DFT (PBE) gives the (1 1 0) surface plane of Pb6S3SeTe2 (space group P2/m) (t_film = 7.6 Å) an E_vac − E_CBM of 4.13 eV.
PBEsol+U predicts that rokühnite (H4FeO2Cl2) (remark: doubtful: it relaxed to a cell whose proportions differ from the given one's by over 8%) has a V/N of 11.5 A^3/atom. As measured, it has a volume of 12.06 Å³/atom (diffraction).
EAM (force field) predicts that Ag3Pb (space group Fm-3m) has a V/N of 20.3 A^3/atom.
r2SCAN+D3(BJ) predicts that ordered Sn0.5Ge0.5S2 (space group P3m1) has a ΔE_f of -0.43 eV atom⁻¹.
DFT (PBEsol) gives a neutral N vacancy (next to 1 Si) in ZnSiN2 (space group P3m1) (36-atom cell) a total magnetic moment per cell of 1 μ_B and a highest spin magnetic moment among all atomic sites of 0.141 μ_B.
MACE-MPA-0 (machine-learned potential) predicts that Co2CSe (space group Pmn21) has a bulk modulus B of 113 GPa.
DFT (PBEsol) gives a N(O) center in Na2MoO4 (space group I41/amd) (substitution level 1/16) a total magnetic moment per cell of 1 μ_B and a highest spin magnetic moment among all atomic sites of 0.496 μ_B.
DFT (PBE) gives the (11-20) surface plane of PdAuSn2 (space group P-3m1) (t_film = 8.3 Å) a vacuum work function of 4.46 eV.
DFT (PBE) gives ordered Al0.125Ga0.875N (space group F-43m) a V/N of 11.6 A^3/atom.
DFT (PBEsol) predicts that CsRbAgBiBr6 (space group P4mm) has a V/N of 35.8 A^3/atom.
PBE+D3(BJ) predicts that the (11-20) surface plane of Al2NP (space group P3m1) (t_film = 7.0 Å) has an E_vac − E_CBM of 3.73 eV.
DFT (PBE) gives the (0 0 1) surface plane of rock-salt HfN (space group Fm-3m) (t_film = 4.5 Å) a vacuum work function of 2.68 eV. In experiments on HfN (Fm-3m), the work function is 3.7 eV.
DFT (PBEsol) gives the (1 0 0) surface plane of LaCuCoGe2 (space group I-4m2) (t_film = 4.1 Å) a vacuum work function of 3.82 eV.
HSE06@PBE gives InGaAlAs3 (space group Imm2) a computed E_g of 0.96 eV.
DFT (PBE) gives TeS3 (space group Im-3m) a volumetric mass density of 4.414 g cm⁻³, an average nearest-neighbor distance ⟨d_NN⟩ of 2.761 angstrom, an average bond length from Te to its 6 closest atoms of 2.761 angstrom and an average bond length from S to its 6 closest atoms of 2.761 angstrom.
PBE+D4 gives the (101) surface of θ-Al2Cu (space group I4/mcm) (7.5 Å film) (remark: doubtful: it includes the strain energy of another functional's geometry) a surface energy γ of 1.56 J m⁻².